Calculated properties

According to r²SCAN+rVV10, a freestanding sheet of Ge$_2$HSn$_2$ (Br-terminated in place of the outermost H) has an ionization energy of 5.85 eV.
At the HSE06 level, a sheet of WS2 shows an ionization energy of 6.16 eV.
According to rVV10, a sheet of PbO [P4/nmm] (2 layers) has an ionization energy of 4.47 eV.
At the HSE06@PBE level, the (010) surface of Ga5As4Sb [Cm] (4.1 Å film) shows an ionization energy of 5.48 eV.
At the HSE03 level, the (11$\bar{2}$0) facet of ordered InP$_{0.5}$As$_{0.5}$ [P3m1] (thickness t = 6.4 Å) shows an ionization energy of 5.63 eV.
According to LDA, the (110) facet of alpha-CuInSe$_2$ (thickness t = 4.1 Å) has an ionization energy of 5.58 eV. As measured, CuInSe2 (I-42d) has an ionisation energy of 5.65 eV (single crystal, (011) face, photoelectron spectroscopy).
According to PBE+D3(BJ), the (010) surface of Ga3Sb2P [Imm2] (18.7 Å film) has an ionization energy of 4.46 eV.
According to LDA, a (101)-oriented film of O$_2$Ti (roughly 10 Å in thickness, outermost O sites occupied by Se) has an ionization energy of 6.49 eV.
At the PBEsol level, a freestanding sheet of Br$_2$I$_4$SnZn shows an ionization energy of 6.33 eV.
At the PBE level, the (010) facet of BiS$_2$Sb$_3$Te$_4$ [Cm] (thickness t = 8.3 Å) shows an ionization energy of 5.05 eV.
According to r²SCAN+rVV10, the (010) facet of LiN$_3$Na$_2$O$_6$ [Imm2] (thickness t = 5.1 Å) has an ionization energy of 5.30 eV.
According to r2SCAN, the (10$\bar{1}$0) facet of ordered Si$_{0.5}$Ge$_{0.5}$ [P6$_3$mc] (H-terminated 13.6 Å slab) has an ionization energy of 4.47 eV.
According to PBE, the (010) facet of monoclinic HfO$_2$ [P2$_1$/c] (thickness t = 7.8 Å) has an ionization energy of 3.78 eV.
At the vdW-DF-C09 level, a freestanding sheet of Bi$_2$Te$_3$ [R$\bar{3}$m] (1 ML) shows an ionization energy of 5.43 eV. Measurements on Bi2Te3 (R-3m) find an ionisation energy of 5.3 eV (photoemission threshold).
According to RPBE, the (11$\bar{2}$0) facet of ClFLi$_2$ [P3m1] (thickness t = 14.2 Å) has an ionization energy of 7.29 eV.
At the PBE+D3(BJ) level, the (11$\bar{2}$0) facet of ordered Mg$_{0.25}$Zn$_{0.75}$O [P3m1] (thickness t = 8.1 Å) shows an ionization energy of 5.78 eV.
At the PBE+D3 level, the S$_\text{Se}$ defect in a sheet of ordered AlTe$_{0.5}$Se$_{0.5}$ (on 1 of 12 sublattice sites) (remark: doubtful) shows an ionization energy of 5.39 eV.
At the rSCAN level, a freestanding sheet of 3R-MoS$_2$ (1 ML) shows an ionization energy of 6.20 eV. Experiment gives MoS2 (2H monolayer, P63/mmc) an ionisation energy of 6.02 eV (monolayer, UPS).
According to optB86b-vdW, a sheet of WSSe [R3m] (3 layers) (remark: doubtful) has an ionization energy of 5.78 eV.
According to LDA, the (11$\bar{2}$0) facet of BrF$_6$K [R$\bar{3}$] (thickness t = 11.3 Å) has an ionization energy of 9.02 eV.
At the SCAN level, the (110) facet of rutile O$_2$Sn (thickness t = 16.8 Å) shows an ionization energy of 7.71 eV. When O2Sn (P42/mnm) is measured, the ionisation energy is 8.6 eV.
At the r2SCAN level, a freestanding sheet of alpha-O$_6$Pb$_3$S (1 ML) shows an ionization energy of 6.23 eV.
At the PBEsol level, the (001) facet of O$_4$TiW [P2$_1$/c] (thickness t = 4.9 Å) shows an ionization energy of 4.78 eV.
At the r²SCAN+D4 level, a freestanding sheet of BiSb$_3$Te$_6$ [Pm] (1 ML) shows an ionization energy of 5.15 eV.
According to PBE, the (010) surface of Ta2O5 [Cmmm] (19.7 Å film) has an ionization energy of 5.60 eV.
According to PBE, the (010) facet of ordered ZnS$_{0.5}$Se$_{0.5}$ [Cm] (thickness t = 7.8 Å) has an ionization energy of 5.79 eV.
According to vdW-DF-C09, a sheet of InGaSe2 [P3m1] (2 layers) has an ionization energy of 5.75 eV.
According to HSE06, a freestanding sheet of BiGeScTe$_4$ (remark: doubtful) has an ionization energy of 6.12 eV.
According to PBE, the (001) surface of monoclinic ZrO2 [P21/c] (8.0 Å film) has an ionization energy of 7.11 eV.
At the r2SCAN level, the (110) facet of SSeSn [Imma] (thickness t = 8.1 Å) shows an ionization energy of 6.05 eV.
According to PBEsol, the (11$\bar{2}$0) facet of ordered Sn$_{0.5}$Ge$_{0.5}$ [R$\bar{3}$m] (H-terminated 4.3 Å slab) has an ionization energy of 4.94 eV.
At the WC level, the (100) facet of AlLaO$_3$ [I4/mcm] (thickness t = 5.4 Å) shows an ionization energy of 5.62 eV.